First-principles data

vdW-DF predicts that trigonal LiSi (No. 156) has a formation energy of -0.07 eV/atom. Experiment gives LiSi (I41/a) a formation enthalpy of -37 kJ/mol (at 298 K, from hydrogen sorption equilibria).
r2SCAN gives trigonal BaTiNb2O8 (No. 164) (+3% uniaxial strain parallel to [11-20]) a volume of 17.1 Å³/atom.
HSE06+D3(BJ) gives orthorhombic HRhSe2 (No. 31) (remark: without LO-TO splitting) a highest zone-center phonon frequency of 2375 cm-1.
r2SCAN gives Be2Hg4TeSe5 (Cm) a mean distance from Be to its 4 nearest neighbours of 2.299 Å.
r2SCAN predicts that rhombohedral InAl4P4As (No. 160) (ε = +2% along [1-100], all other strain components zero) has a static dielectric constant of 10.3.
DD-r2SCANH predicts that trigonal ZnI2 (No. 164) (same cell size and shape as ZnAt2) has a theoretical band gap of 3.77 eV. Experiment gives unstrained ZnI2 (I41/acd) a band gap of 4.75 eV.
PBEsol gives Sc3CoPt2 (P4/mmm) a density of 9.828 g/cm³, a mean distance to the nearest neighbour of 2.754 Å, a lattice constant a of 3.176 Å, a lattice constant c of 9.784 Å and a mean distance from the Pt site to its 14 nearest neighbours of 2.983 Å.
GFN1-xTB (tight binding) gives monoclinic Pb5GeTe6 (No. 12) a bulk modulus of 94 GPa.
BLYP gives hexagonal Hf2Nb2Al3 (No. 191) a density of states within about 0.2 eV of the Fermi level of 0.864 states/eV per atom.
PBEsol predicts that rhombohedral Ba2ScBiO6 (No. 148) has a mean electron effective mass of 0.54 m_e.
PBEsol predicts that Y3CoAl3Sn2 (P-62m) has a density of states within about 0.2 eV of the Fermi level of 0.330 states/eV per atom, a shear modulus (Hill average) of 60.87 GPa, a Young's modulus (Hill average) of 147.7 GPa, an elastic constant C11 of 144.2 GPa, an elastic constant C12 of 48.34 GPa and an elastic constant C13 of 56.43 GPa.
LDA predicts that MgYAu2 (P4/mmm) has a volume of 19.2 Å³/atom.
PBEsol predicts that rhombohedral In3Al2Sb2As3 (No. 160) (-1% uniaxial strain parallel to [1-100]) (remark: without LO-TO splitting) has a highest zone-center phonon frequency of 354 cm-1.
r2SCAN+D4 gives orthorhombic ordered ZnSe0.25Te0.75 (No. 25) a static dielectric constant of 10.3.
PBEsol gives orthorhombic Ti3W5 (No. 25) (remark: without LO-TO splitting) a highest zone-center phonon frequency of 331 cm-1.
r2SCAN predicts that orthorhombic TlInZnSiTe4 (No. 23) (remark: doubtful: the cell and its end members may not have kept one structure) has an energy of mixing from Tl2ZnSiTe4 and In2ZnSiTe4 in the I-42m structure of 1.368 meV/atom.